## Zr15ScSi16 (Cm)
r²SCAN results
mass density: 5.47 g/cm3
signed distance to the hull of all other phases (positive above): 2 meV/atom
cohesion energy: 6.10 eV/atom
N(EF): 0.26 per eV per atom

## NaK2BP2 (C2/m)
the study of doping limits (r2SCAN, against HSE06's band edges) results
n-type Fermi-level pinning position below the conduction band edge: 0.513 eV
p-type pinning level E_pin − E_VBM: 0.10 eV

## Al4P6S18 (C2)
HSE06+D3 results
magnetization M: 0.0 μB/atom

## orthorhombic sodium tantalate (Pnma), no spin
r²SCAN results
E_f: -2.9 eV/atom
experiment: NaTaO3 (orthorhombic perovskite, Pnma): formation enthalpy -1378 kJ/mol (powder, 298 K, oxide melt solution calorimetry with thermochemical cycle)